Computed values

Formula	Space group	System	Functional	Result	experimental value
ordered NaBr0.5I0.5	Imma, no. 74	-	r2SCAN	elastic Debye temperature 193.1 K	-
Bi2ScS4I	C2/m, no. 12	-	PET-MAD-S 1.6 (machine-learned potential)	lowest optical phonon at the zone centre (negative if imaginary) 39.12 cm⁻¹	-
HfNi8	I4/mmm, no. 139	-	MACE-MPA-0 (machine-learned potential)	formation energy -0.2 eV/atom	-
ScIr2Hf	Fm-3m, no. 225	-	r²SCAN+SOC	density of states within about 0.2 eV of the Fermi level 0.758 states/eV per atom	-
P4SeO7	P-1, no. 2	-	r²SCAN+D3(BJ)	mean electron effective mass 1.24 m_e	-
TiAg6Al5	Cmmm	+0.5% biaxial strain in the (001) plane	PBEsol+DMFT	largest lasting moment of a d shell in the paramagnet 0.544 μB; largest instantaneous moment of a d shell 1.756 μB; mass enhancement of the quasiparticles 1.256	-
VSn2	Fddd, no. 70	-	PET-OMat-S (machine-learned potential)	volume 20 Å³/atom	volume 20.24 Å³/atom (diffraction)
CuZnHgBSe4	I-4	-	PBEsol	formation energy -0.3 eV/atom	-
LiTiPb2O6	R3	-3% uniaxial strain along [1-100]	PBEsol	computed band gap 0.0 eV	-
Sc2InN	R-3m, no. 166	uniaxially strained by +2% along [0001]	r2SCAN	volume 17 Å³/atom	-
Hf2NbAl	Cmcm, no. 63	uniaxially strained by -1% along [001]	HSE06	computed band gap 0.0 eV	-
LaSF	P4/nmm, no. 129	-	evGW0@r²SCAN	computed smallest direct gap 3.178 eV; median energy of the optical transitions 8.383 eV	optical gap 3.0 eV (tetragonal, PbFCl type, diffuse reflectance)
La2NiCuSi4	Amm2, no. 38	-	r2SCAN	lattice constant a 4.101 Å; lattice constant b 4.250 Å; lattice constant c 16.81 Å; density 5.809 g/cm³; mean distance to the nearest neighbour 2.555 Å; shortest distance from Cu to its first shell of neighbours 2.383 Å	-
In4Al2P3Sb2As	R3, no. 146	-2.25% isotropic strain within the (10-10) plane	PET-OMat-S+D3(BJ) (machine-learned potential)	volume 26 Å³/atom	-
ordered HfZr0.25Ti0.75O	Cm, no. 8	-	r2SCAN	density of states within about 0.4 eV of the Fermi level 0.307 states/eV per atom	-
In4N3P	Pm, no. 6	-	r2SCAN	lattice constant a 6.015 Å; lattice constant b 3.685 Å; lattice constant c 6.438 Å; density 6.194 g/cm³; mean distance to the nearest neighbour 2.211 Å	-